Calculated properties

| formula | space group | system | theory | remark | result | measured |
|---|---|---|---|---|---|---|
| ordered Si0.5Ge0.5O2(100) | P21, no. 4 | 4.3 Å film | r2SCAN meta-GGA | - | nearest-neighbor distance averaged over all atoms 1.641 Å; vertical distance between the film's topmost and bottommost nuclei 2.451 Å; minimum nearest-neighbour distance 1.605 Å | - |
| MoS3SeW | Cm, no. 8 | two-dimensional (2D) nanosheet, 2 layers | r²SCAN+D3(BJ) | - | computed minimum direct band gap 1.460 eV | - |
| CdIn2O4 | I41/amd, no. 141 | Al_In, 1 in 8 | PBE0@PBE | - | computed largest Eg near the Fermi energy 3.075 eV; computed highest occupied to lowest unoccupied eigenvalue gap 3.075 eV | - |
| zinc-blende AlAs | F-43m | - | PET-OMat-S (machine-learned potential) | - | bulk modulus B 67 GPa | bulk modulus 74 GPa (X-ray diffraction in a diamond anvil cell) |
| ordered Ge0.25Sn0.75O2 | Pmmm, no. 47 | - | DFT (PBE) | - | mean atomic volume 11.9 Å^3/atom | - |
| MgAg6Zn | P4/mmm | neutral Mg interstitial, 32-atom cell, from the pure elements | DFT (PBEsol) | - | formation energy 1.38 eV | - |
| 2H-LiNbS2 | - | - | DFT (PBEsol) | - | lattice parameter a 3.329 Å; cell length c 12.79 Å | a = 3.331, c = 12.9 Å |
| B2NP | R3m | (11-20) surface, 7.3 Å film | revPBE | - | ionization potential 4.95 eV | - |
| trirutile MgO6Ta2 | - | - | HSE06@PBE | - | computed minimum direct band gap 4.821 eV | optical gap 4.28 eV (at an unstated temperature, from the absorption edge in transmission, on a single crystal) |
| ordered Cd0.5Zn0.5Te | R3m, no. 160 | - | HSE06 hybrid DFT | - | computed bandgap 1.89 eV | - |
| AlN3Sc2(010) | Immm, no. 71 | 8.9 Å film | DFT (PBE) | - | electron affinity 3.14 eV | - |
| MoSSe3W | Pmn21, no. 31 | two-dimensional (2D) nanosheet, 2 layers | HSE06@PBE | doubtful | electron affinity 3.31 eV | - |
| CdCl8Mg2Zn | P-1, no. 2 | - | optB86b-vdW | doubtful | directionally averaged hole effective mass (harmonic mean) 1.367 m_0 | - |
| Co2Cu3 | Immm, no. 71 | - | MEAM (force field) | - | Hill shear modulus 65.68 GPa; Young's modulus (Voigt–Reuss–Hill average) 173.8 GPa | - |
| B2 CoAl | Pm-3m | (110) surface, 16.2 Å film | EAM (force field) | - | surface energy γ 2.84 J/m^2 | - |
| Al2BN3 | - | two-dimensional (2D) nanosheet | DFT (PBEsol) | - | Γ-point frequency of the computational cell's topmost phonon branch 1152 cm^-1 | - |
| AuNa3 | Fm-3m, no. 225 | - | DFT (PBEsol) | - | mean atomic volume 23.7 Å^3/atom | - |
| ordered AlSe0.5S0.5 | R3m, no. 160 | neutral Se_S (site 2 of 2), 32-atom cell, from the pure elements | MACE-MPA-0+D3(BJ) (machine-learned potential) | - | formation energy 0.37 eV | - |
| SiTa2 | Ibam, no. 72 | Ge_Si, under -1% of biaxial strain in the (100) plane, 1 in 8 | DFT-LDA | - | electronic DOS in a window of about ±0.4 eV centered on the Fermi energy 0.586 states/eV per atom | - |
| CHf | Immm, no. 71 | - | DFT (PBE) | - | electronic DOS in a window of about ±0.4 eV centered on the Fermi energy 0.144 states/eV per atom | - |
| IrO4W | Cmmm, no. 65 | - | MACE-MPA-0 (machine-learned potential) | doubtful: it relaxed to a cell whose proportions differ from the given one's by over 8% | lowest zone-centre optic mode frequency (negative when imaginary) 119.0 cm^-1 | - |
| AuCuSn2 | Imm2 | (010) surface, 10.5 Å film | DFT (PBEsol) | - | surface energy γ 1.18 J/m^2 | - |
| InS | P63/mmc, no. 194 | two-dimensional (2D) nanosheet, 1 layer | rev-vdW-DF2 | - | cleavage energy Ecl 0.26 J/m^2 | - |
| ordered TiSi0.5Ge0.5 | Pmmm, no. 47 | - | DFT (PBE) | - | lattice parameter a 3.661 Å; unit-cell parameter b 3.789 Å; cell length c 4.457 Å | - |
| MnFe6Co | P4/mmm | Ir substituting for Co, 1 in 4 | r2SCAN meta-GGA | - | electronic DOS in a window of about ±0.4 eV centered on the Fermi energy 0.730 states/eV per atom; spin polarisation near the Fermi level -30.11 %; M_tot per cell 81.17 Bohr magnetons; maximum site-projected spin moment 2.961 Bohr magnetons | - |
| Hg2MgS2Se(11-20) | P3m1, no. 156 | 8.5 Å film | HSE06@PBE | - | ionization potential 6.47 eV | - |
| B2 AlFe(110) | - | 6.2 Å film | r2SCAN meta-GGA | - | electronic DOS in a window of about ±0.2 eV centered on the Fermi energy 0.798 states/eV per atom; spin polarisation near the Fermi level -55.44 %; maximum site-projected spin moment 2.411 Bohr magnetons | - |
| Pb3Se2SnTe2(100) | C2/m, no. 12 | 14.4 Å film | DFT (PBE) | doubtful: it includes the strain energy of another functional's geometry | surface energy γ 0.25 J/m^2 | - |
| ordered Ge0.25Si0.75 | Pm, no. 6 | neutral V_Si (site 3 of 9), 24-atom cell, Si-rich | PET-OMAD-S (machine-learned potential) | - | formation energy 2.82 eV | - |
| L12 Ni3Ti | - | - | DFT (PBE) | - | isotropic Poisson ratio (VRH) 0.290; longitudinal sound velocity vl (polycrystalline) 6.301 km/s; transverse acoustic velocity vT in polycrystalline form 3.429 km/s; elastic-constant Debye temperature TD 501.0 K | - |
| ordered In0.75Ga0.25As | R3m, no. 160 | Pb_Ga, 1 in 4 | r2SCAN meta-GGA | - | substitution energy E_sub 1.13 eV | - |
| ordered Sb2Se1.5Te1.5 | Cm, no. 8 | two-dimensional (2D) nanosheet, 1 layer | PBE+D3(BJ) | - | computed bandgap 0.78 eV | bulk Sb2Se1.5Te1.5 (alloy): optical gap 0.09 eV (optical properties) |